{"formula": "orthorhombic CoNiGeSi", "sg": "Pmm2", "case": "(110)-oriented surface, 6.8 Å thick layer", "xc": "GGA-PBE", "density of states within about 0.2 eV of the Fermi level [states/eV per atom]": 0.683}
{"formula": "trigonal MgZnO₂", "sg": "P3m1", "xc": "revPBE", "remark": "doubtful: it includes the strain energy of another functional's geometry", "energy of formation [eV per atom]": -1.90}
{"formula": "monoclinic WMoO₆", "sg": "Pm", "case": "atomically thin sheet, 1 layer thick", "xc": "r2SCAN+rVV10", "remark": "doubtful: it includes the strain energy of another functional's geometry", "energy of formation [eV per atom]": -2.13}
{"formula": "trigonal W₄Se₇Te", "sg": "P3m1", "case": "substitutional antimony impurity at the selenium site (site 2 of 7), 1/28 substitution", "xc": "GGA-PBE", "calculated widest gap near the Fermi level [eV]": 0.746, "calculated gap between filled and empty levels [eV]": 0.000}
{"formula": "tetragonal LiAgCl₂", "sg": "P4/mmm", "case": "(110)-oriented surface, 10.7 Å thick layer", "xc": "GGA-PBEsol", "electron affinity [eV]": 3.75}
{"formula": "Sn₂H", "case": "atomically thin sheet, Cl substituted for the outermost H atoms", "xc": "GGA-PBE", "calculated band gap [eV]": 0.00}
{"formula": "hexagonal tantalum(IV) selenide", "sg": "P6₃/mmc", "case": "atomically thin sheet, 4-layer stack", "xc": "PBE+D3(BJ)", "density of states within about 0.2 eV of the Fermi level [states/eV per atom]": 0.803}
{"formula": "rhombohedral GaBAs₂", "sg": "R3m", "xc": "LDA", "remark": "doubtful: it includes the strain energy of another functional's geometry", "energy of formation [eV per atom]": 0.04}
{"formula": "hexagonal CoCu", "sg": "P-6m2", "case": "(11-20)-oriented surface, 7.4 Å thick layer", "xc": "GGA-PBEsol", "net moment [μB per atom]": 0.84}
{"formula": "trigonal TaSnSe₄", "sg": "P-3m1", "case": "neutral tin self-interstitial, 24-atom simulation cell", "xc": "optB88-vdW", "density of states within about 0.4 eV of the Fermi level [states/eV per atom]": 0.309}
{"formula": "Ge2Sb4SeTe7", "sg": "Cm", "case": "sheet, 1 layer", "xc": "rVV10", "remark": "doubtful", "electron affinity [eV]": 4.54}
{"formula": "SnSO4", "sg": "Pnma", "case": "sheet, 1 layer", "xc": "LDA", "ionization potential [eV]": 8.44}
{"formula": "orthorhombic Nb₂RhGa", "sg": "Pmmm", "case": "(110)-oriented surface, 9.3 Å thick layer", "xc": "GGA-PBEsol", "surface energy [J/m²]": 2.00}
{"formula": "TiSi", "case": "(010) film, about 13 Å thick, with Ta for the outermost Ti", "xc": "optB88-vdW", "work function [eV]": 4.21}
{"formula": "tetragonal bismuth oxyselenide", "sg": "I4/mmm", "case": "(101)-oriented surface, 7.5 Å thick layer", "xc": "SevenNet-0+D3(BJ) (machine-learned potential)", "surface energy [J/m²]": 0.68}
{"formula": "CdI2-type hafnium(IV) selenide", "case": "atomically thin sheet, 4-layer stack", "xc": "r2SCAN+rVV10", "electron affinity [eV]": 5.05}
{"formula": "monoclinic Sb₄Sn₃Ge₅", "sg": "P2", "xc": "GGA-PBEsol", "volume [Å³ per atom]": 23.8}
{"formula": "orthorhombic CoNiSi₄", "sg": "Imma", "case": "neutral vacancy on the nickel sublattice (site 2 of 2), 24 atoms per supercell, pure elements as reference", "xc": "GGA-PBEsol", "remark": "doubtful: it includes the strain energy of another functional's geometry", "defect formation energy [eV]": 2.90}
{"formula": "Y3InP3N", "sg": "P4/mmm", "xc": "GGA-PBEsol", "volume [Å³ per atom]": 20.1}
{"formula": "tetragonal Fe₂CoNi", "sg": "P4/mmm", "xc": "LDA", "elastic constant C12 [GPa]": 31.93, "elastic constant C13 [GPa]": 182.6, "elastic constant C33 [GPa]": 377.5, "elastic constant C44 [GPa]": 168.2, "largest spin moment on one atom [μB]": 1.735, "Poisson's ratio (Hill average)": 0.269}
{"formula": "tetragonal CsMn₂P₂", "sg": "I4/mmm", "xc": "MS2", "density of states within about 0.4 eV of the Fermi level [states/eV per atom]": 0.492, "spin polarisation near the Fermi level [%]": -54.05, "largest spin moment on one atom [μB]": 2.008, "observed": "ordered moment = 2.94 μB (for Mn, 3.5 K, neutron powder diffraction)"}
{"formula": "rhombohedral Al₂InGaO₆", "sg": "R3", "xc": "SevenNet-l3i5 (machine-learned potential)", "volume [Å³ per atom]": 10.0}
{"formula": "monoclinic Sc₅InN₆", "sg": "C2/m", "case": "(100)-oriented surface, 4.8 Å thick layer", "xc": "GGA-PBE", "remark": "doubtful: it includes the strain energy of another functional's geometry", "surface energy [J/m²]": 3.07}
{"formula": "PdSe2", "sg": "Pa-3", "case": "(100) surface, 9.3 Å film", "xc": "LDA", "density of states within about 0.2 eV of the Fermi level [states/eV per atom]": 0.411}
{"formula": "monoclinic W₂MoSiGe₅", "sg": "C2", "xc": "GGA-PBE", "energy of formation [eV per atom]": 0.02}
{"formula": "rhombohedral PbCdTe₂", "sg": "R3m", "case": "atomically thin sheet, 2-layer stack", "xc": "MACE-MPA-0+D3(BJ) (machine-learned potential)", "cleavage energy [J/m²]": 0.36}
{"formula": "tetragonal Si₅C", "sg": "I-4m2", "xc": "BLYP", "density of states within about 0.4 eV of the Fermi level [states/eV per atom]": 0.054}
{"formula": "rutile titanium(IV) oxide", "sg": "P4₂/mnm", "case": "(001)-oriented surface, 8.9 Å thick layer", "xc": "GGA-PBE", "calculated smallest direct gap [eV]": 2.477, "observed": "bulk TiO2 (rutile, P42/mnm): smallest direct gap = 3.2 eV"}
{"formula": "triclinic TaNbV₂O₈", "sg": "P-1", "xc": "GGA-PBE", "calculated band gap [eV]": 0.00}
{"formula": "monoclinic Bi₂InSbTe₃Se₃", "sg": "Cm", "case": "atomically thin sheet, 1 layer thick", "xc": "PET-OMat-S+D3(BJ) (machine-learned potential)", "cleavage energy [J/m²]": 0.40}
{"formula": "MgRuSn4", "sg": "I4/mcm", "xc": "GGA-PBE", "lattice constant a [Å]": 6.848, "lattice constant c [Å]": 11.38, "observed": "a = 6.747, c = 11.181 Å (diffraction)"}
{"formula": "cubic CaMgGe", "sg": "F-43m", "xc": "r²SCAN", "bulk modulus [GPa]": 45}